Na2CdSnS4 [C2] was studied in RPBE, where its V/N equals 29.0 Å3/atom. Measurements on CuRh2S4 (Fd-3m) find a volume of 16.76 Å³/atom (diffraction). thiospinel CuRh₂S₄ was studied in DFT (LDA), where its V/N equals 16.0 Å3/atom.